Simulation summary

| Formula | Space group | System | Functional | Remark | Result | experimental value |
|---|---|---|---|---|---|---|
| La3TiAl2O9 | #65 | -0.8% equibiaxial strain in (001) | DFT-PBEsol | - | DOS near EF (about ±0.4 eV) 0.255 states/eV per atom; near-EF spin polarization 29.61 %; maximum atom-resolved spin moment 0.592 μ_B; strain-induced change in total energy 1.814 meV/atom; average in-plane stress (tensile positive) -2.964 GPa | - |
| Al3AsSb2 | #156 | -1.5% equibiaxial strain in (11-20) | DFT (LDA) | - | lowest Γ-point phonon frequency excluding acoustic modes (imaginary reported as negative) 45.51 cm-1 | - |
| Be3MgO4 | #121 | - | PBEsol+D3(BJ) | - | theoretical direct gap Eg,dir 5.699 eV | - |
| D022 TaAl3 | #139 | - | DFT-PBE | - | DOS near EF (about ±0.2 eV) 0.155 states/eV per atom; average electron speed at the Fermi level 3.435 10⁵ m/s | - |
| Mo3Ru6Co | #156 | - | PET-OMat-S (machine-learned potential) | - | cell volume per atom 14.2 Å³ per atom | - |
| CuAl3 | #221 | - | MACE-MPA-0 (machine-learned potential) | without LO-TO splitting | maximum zone-center phonon frequency (no LO-TO splitting) 307 cm-1 | - |
| TiGeSi | #22 | +1.5% [100] uniaxial strain | DFT-PBEsol | - | DOS near EF (about ±0.2 eV) 0.356 states/eV per atom; strain-induced change in total energy 2.134 meV/atom; uniaxial stress (+ tensile, − compressive) 3.689 GPa | - |
| WTiC2 | R-3m | - | DFT (LDA) | - | cell volume per atom 9.9 Å³ per atom | - |
| Cs2AuInI6 | P4/mmm | - | PET-OMat-S (machine-learned potential) | - | enthalpy of formation -0.93 eV/atom | - |
| Na2Li3NiF8 | #12 | - | PBE+U | - | magnetic moment 0.21 μB per atom | - |
| TiSiN2O | #9 | under an applied pressure of 8 GPa | MACE-MPA-0 (machine-learned potential) | - | cell volume per atom 12.3 Å³ per atom | - |
| WCrB8 | #12 | +1.2% equibiaxial strain in (001) | DFT-PBE | - | longest B bond length in the first coordination shell 2.312 Å; strain perpendicular to the (001) plane -0.500 % | - |
| Cu2ScGaO4 | #164 | - | SevenNet-l3i5 (machine-learned potential) | - | cell volume per atom 12.2 Å³ per atom | - |
| WTe2 | - | sheet, in-plane uniaxial ε = +1.6%, ⊥ shortest lattice translation | RPBE | - | VBM depth below vacuum 4.58 eV | - |
| bct Sn | #139 | Immm starting geometry | DFT (LDA) | - | cell volume per atom 25.8 Å³ per atom | volume = 29.51 Å³/atom (diffraction) |
| SnSi2O6 | C222 | - | DFT-PBEsol | - | cell volume per atom 16.2 Å³ per atom | - |
| Ga3AlN3P | P3m1 | -0.75% biaxial strain in the (0001) plane | DFT-PBE | - | lattice parameter along the a axis 3.336 Å; c 11.21 Å; crystallographic density Dx 4.751 g/cm³; average nearest-neighbor distance ⟨dNN⟩ 1.993 Å; shortest N–neighbor distance in the first coordination shell 1.894 Å; longest N bond length in the first coordination shell 2.026 Å | - |
| Ag3In | P-3m1 | +1.2% biaxial strain in the (0001) plane | DFT-PBEsol | - | lowest Γ-point phonon frequency excluding acoustic modes (imaginary reported as negative) 51.78 cm-1 | - |
| C15 MgZn2 | #227 | - | DFT-r2SCAN | - | cell volume per atom 16.0 Å³ per atom | MgZn2 (P63/mmc): volume = 16.23 Å³/atom (diffraction) |
| beta-Ge3N4 | - | +0.75% [1-100] uniaxial strain | DFT-PBEsol | - | c 3.082 Å; crystallographic density Dx 5.232 g/cm³; average nearest-neighbor distance ⟨dNN⟩ 1.839 Å; shortest Ge–neighbor distance in the first coordination shell 1.837 Å; longest Ge bond length in the first coordination shell 1.854 Å; mean lateral strain ε_lat -0.227 % | unstrained Ge3N4 (rhombohedral, R-3): density = 5.25 g/cm³ (pycnometry); unstrained Ge3N4 (β, P63/m): a = 8.032, c = 3.078 Å |
| Ni | #139 | - | DFT-PBE | - | crystallographic density Dx 9.008 g/cm³; average nearest-neighbor distance ⟨dNN⟩ 2.482 Å; lattice parameter along the a axis 2.483 Å; c 3.510 Å; average nearest-neighbor distance at the 12-coordinate Ni site 2.483 Å | Ni (fcc, Fm-3m): density = 8.91 g/cm³ (298 K) |
| TiNiGeSi | #6 | +1% [100] uniaxial strain | TPSS | - | DOS near EF (about ±0.2 eV) 0.579 states/eV per atom | - |
| BSbO4 | #181 | - | revTPSS | - | enthalpy of formation -1.45 eV/atom | - |
| Pt2Pd2GeSi3 | #6 | - | DFT-PBEsol | - | cell volume per atom 15.1 Å³ per atom | - |